crystal	symmetry	theory	formation energy [eV atom⁻¹]	measured
beta-bismuth iron oxide	Pnma, #62	r²SCAN	-1.46	-
BaTb₂Se₄ (barium terbium selenide)	Pnma, #62	r²SCAN	-2.32	-
Cu₂CoSiO₅	C2/c, #15	r2SCAN+U	-1.48	-
Tl₅Nb₂S₄Br₉	Immm, #71	r2SCAN+rVV10	-0.98	-
Cr₃GaN (chromium gallium nitride)	P4̄m2, #115	r²SCAN	-0.35	-
silver bismuth ditelluride	R3̄m, #166	r²SCAN	-0.18	-
PrAgAs₂ (praseodymium silver arsenide)	Pnma, #62	r²SCAN	-0.90	-
Sc4Co7Ge6	Im-3m	r²SCAN	-0.54	-
antiperovskite Tm₃InN	-	r2SCAN+rVV10	-1.27	-
Rb₄MgF₆ (rubidium magnesium fluoride)	R3̄c, #167	r2SCAN+rVV10	-3.21	-
perovskite sodium metaantimonate	Pnma, #62	HSE06	-1.57	-
zircon-type YAsO4	I41/amd	HSE06	-2.50	-
Cr₄GeSe₈	F4̄3m, #216	r²SCAN	-0.70	-
intermetallic NiGaSn	F4̄3m, #216	r²SCAN	-0.24	-
ordered Sc₀.₂₅Ga₀.₇₅N	Cm, #8	r²SCAN	-0.90	-
As₂TeSe₂	C2/m, #12	r2SCAN+rVV10	-0.09	-
MnInSiO₅	Pnnm, #58	r2SCAN+U	-2.38	-
Ba₂NpMoO₆ (barium neptunium molybdenum oxide)	I4/m, #87	r2SCAN+U	-3.09	-
intermetallic ScAg₂Al	Fm3̄m, #225	r²SCAN	-0.33	-
PdAl4Si	R-3m	r²SCAN	-0.31	-
Li₄Sr₃Ge₂N₆	C2/m, #12	r²SCAN	-0.73	-
PbPtTe	P213	r²SCAN	-0.42	-
Al₄C₂SeS	P3m1, #156	rev-vdW-DF2	-0.58	-
thorium(IV) silicate	I4₁/amd, #141	HSE06	-3.50	formation enthalpy = -2144 kJ/mol (powder, 298 K, oxide melt solution calorimetry)
Zr₂TiC₃ (zirconium titanium carbide)	Immm, #71	r²SCAN	-0.93	-
Nd₃B₂N₃	Cmmm, #65	r²SCAN	-1.34	-
CaAuAs (calcium gold arsenide)	P6₃/mmc, #194	r²SCAN	-1.00	-
Fe₄Co₃Ge (iron cobalt germanide)	R3̄m, #166	r²SCAN	0.04	-
lutetium orthoarsenate	I4₁/amd, #141	r²SCAN	-2.56	-
Sc₃RhSi₃ (scandium rhodium silicide)	Pnma, #62	r²SCAN	-1.01	-
PdSnSe (palladium tin selenide)	P2₁3, #198	r²SCAN	-0.51	-
ordered RbTe₀.₅S₀.₅	Pnma, #62	r²SCAN	-1.06	-